{"formula": "LuIn₂Ga₂N₅", "sg": "Imm2", "xc": "DFT-PBEsol", "mean electron effective mass [electron masses]": 0.11}
{"formula": "Cs₆Ag₃AuI₂", "sg": "I4mm", "xc": "DFT-r2SCAN", "density [g/cm³]": 4.835, "mean distance to the nearest neighbour [Å]": 3.851, "lattice constant a [Å]": 6.348, "lattice constant c [Å]": 26.79, "mean distance from Au to its 14 nearest neighbours [Å]": 4.097, "mean distance from Ag to its 14 nearest neighbours [Å]": 4.120}
{"formula": "NaLiSrBr₄", "sg": "Cm", "xc": "r²SCAN+D3(BJ)-ATM", "volume [Å³ per atom]": 30.6}
{"formula": "ordered Hf₀.₂₅Zr₀.₅Ti₀.₂₅O₂", "sg": "Imm2", "xc": "DFT (LDA)", "remark": "doubtful: it includes the strain energy of another functional's geometry", "formation energy [eV per atom]": -3.72}
{"formula": "NbVRh₄Sn₂", "sg": "Cmmm", "xc": "rSCAN", "remark": "not the ground state", "theoretical band gap [eV]": 0.00}
{"formula": "Pb₅SnS₅Te", "sg": "P3m1", "xc": "LAK", "remark": "doubtful: it includes the strain energy of another functional's geometry", "formation energy [eV per atom]": -0.58}
{"formula": "NaCaCdP", "sg": "F4̄3m", "xc": "DFT-PBEsol", "remark": "without LO-TO splitting", "highest zone-center phonon frequency [cm⁻¹]": 187}
{"formula": "SrZrP₂O₈", "sg": "P3̄m1", "xc": "SCAN", "theoretical smallest direct gap [eV]": 4.394}
{"formula": "Ga₃AlP₃N", "sg": "Amm2", "xc": "GFN1-xTB (tight binding)", "volume [Å³ per atom]": 19.9}
{"formula": "GaAl2N3", "sg": "P-3m1", "case": "at 12 GPa", "xc": "B3PW91", "theoretical band gap [eV]": 5.00, "lab value": "GaAl2N3 (alloy, P63mc): band gap 4.87 eV (film, optical transmittance and reflectance)"}
{"formula": "B2 VRu", "sg": "Pm-3m", "case": "+2% biaxial strain in the (110) plane", "xc": "DFT-r2SCAN", "density [g/cm³]": 9.295, "mean distance to the nearest neighbour [Å]": 2.570, "shortest distance from V to its first shell of neighbours [Å]": 2.570, "longest distance from V to its first shell of neighbours [Å]": 2.638, "strain normal to the (110) plane [%]": -1.983}
{"formula": "ordered Mg₀.₂₅Hg₀.₇₅S", "sg": "P3m1", "case": "+2.25% shear strain between [1-100] and [0001]", "xc": "DFT-r2SCAN", "theoretical band gap [eV]": 0.42}
{"formula": "LaBiO₂Te", "sg": "I4mm", "xc": "DFT-r2SCAN", "theoretical smallest direct gap [eV]": 1.491}
{"formula": "Ta₂Nb₂Pt", "sg": "Cm", "case": "+2.4% uniaxial strain along [010]", "xc": "DFT-HSE06", "theoretical band gap [eV]": 0.00}
{"formula": "Ti₆Nb₂VZn₃", "sg": "Cmmm", "xc": "DFT-PBEsol", "formation energy [eV per atom]": -0.10}
{"formula": "V₂CO", "sg": "R3m", "xc": "OFR2", "density of states within about 0.2 eV of the Fermi level [states/eV per atom]": 0.701, "mean Fermi velocity [10⁵ m/s]": 2.983}
{"formula": "SnBiTe₃", "sg": "R3̄", "xc": "PET-OMat-S+D3(BJ) (machine-learned potential)", "bulk modulus [GPa]": 24}
{"formula": "PbSn₃Se₂S₂", "sg": "Cmmm", "xc": "LAK", "remark": "doubtful: the cell and its end members may not have kept one structure", "energy of mixing from PbSn3Se4 and PbSn3S4 in the Cmmm structure [meV/atom]": 16.65}
{"formula": "EuAgSeF", "sg": "P4/nmm", "xc": "BEEF-vdW", "density of states within about 0.2 eV of the Fermi level [states/eV per atom]": 2.895, "spin polarisation near the Fermi level [%]": 99.17, "largest spin moment on one atom [μB]": 6.646}
{"formula": "Hf₂ZrGa₃", "sg": "Cmmm", "xc": "DFT-PBEsol", "density of states within about 0.2 eV of the Fermi level [states/eV per atom]": 0.653}
{"formula": "Zr₃Pt₂RhZn₃", "sg": "P6̄2m", "xc": "PET-OMAD-S (machine-learned potential)", "lowest optical phonon at the zone centre (negative if imaginary) [cm⁻¹]": 93.07}
{"formula": "FeNi₂ZnN", "sg": "P4/mmm", "xc": "SevenNet-l3i5 (machine-learned potential)", "elastic constant C44 [GPa]": 36.91, "Poisson's ratio (Hill average)": 0.357, "longitudinal speed of sound in a polycrystal [km/s]": 6.010, "transverse speed of sound in a polycrystal [km/s]": 2.830, "elastic Debye temperature [K]": 432.4}
{"formula": "CsBaBr3", "sg": "I4/mcm", "xc": "DFT-HSE06", "theoretical smallest direct gap [eV]": 5.394}
{"formula": "YFeAl2", "sg": "Cmcm", "xc": "DFT-PBEsol", "theoretical band gap [eV]": 0.00}
{"formula": "SrY2F8", "sg": "C2/m", "xc": "DFT-PBEsol", "theoretical band gap [eV]": 7.13}
{"formula": "SrCa₅O₆", "sg": "C2/m", "case": "-1.5% biaxial strain in the (001) plane", "xc": "DFT-r2SCAN", "longest distance from Sr to its first shell of neighbours [Å]": 2.483, "strain normal to the (001) plane [%]": 0.893}
{"formula": "ordered Mg₀.₇₅Zn₀.₂₅O", "sg": "Pmmm", "case": "+2.4% biaxial strain in the (001) plane, other dimensions held", "xc": "rigid-ion Morse (force field)", "energy relative to the unstrained cell [meV/atom]": 13.10, "mean in-plane stress, positive in tension [GPa]": 8.761}
{"formula": "palmierite-type Ba₃V₂O₈", "case": "+0.75% uniaxial strain along [1-100]", "xc": "DFT-r2SCAN", "lattice constant a [Å]": 5.818, "lattice constant c [Å]": 21.31, "density [g/cm³]": 5.144, "mean distance to the nearest neighbour [Å]": 1.929, "shortest distance from Ba to its first shell of neighbours [Å]": 2.612, "longest distance from Ba to its first shell of neighbours [Å]": 2.971, "lab value": "unstrained Ba3V2O8 (R-3m): a = 5.78, c = 21.34 Å (single crystal, 298 K); unstrained Ba3V2O8 (hexagonal, R-3m): density 5.14 g/cm³ (298 K)"}
{"formula": "CsNbCl₆", "sg": "R3̄", "case": "at 2 GPa", "xc": "DFT-r2SCAN", "lowest optical phonon at the zone centre (negative if imaginary) [cm⁻¹]": 61.51}
{"formula": "NbMoS3Se", "sg": "P3m1", "case": "-0.75% uniaxial strain along [11-20]", "xc": "rVV10", "remark": "without LO-TO splitting", "highest zone-center phonon frequency [cm⁻¹]": 399}
{"formula": "Mg2Cd2STe3", "sg": "Cm", "case": "at 0.5 GPa", "xc": "WC", "volume [Å³ per atom]": 30.5}
{"formula": "ramsdellite-type TiO₂", "case": "at 10 GPa", "xc": "DFT-PBEsol", "volume [Å³ per atom]": 10.1, "lab value": "TiO2 (Pnma) at ambient pressure: volume 11.43 Å³/atom (diffraction)"}